Computed values

The (010) surface plane of Cu$_{2}$SnS$_{3}$ (Imm2, orthorhombic) (t$_{film}$ = 5.7 Å) was studied in DFT-r2SCAN, where its ionization potential equals 5.23 eV. When Cu2SnS3 (Cc) is measured, the ionisation energy is 5.18 eV (powder, photoemission yield spectroscopy).
Within DFT-r2SCAN, the (100) surface plane of Ba$_{2}$HgPSb (P2$_{1}$/m, monoclinic) (t$_{film}$ = 7.6 Å) is found to have an ionization potential of 3.06 eV.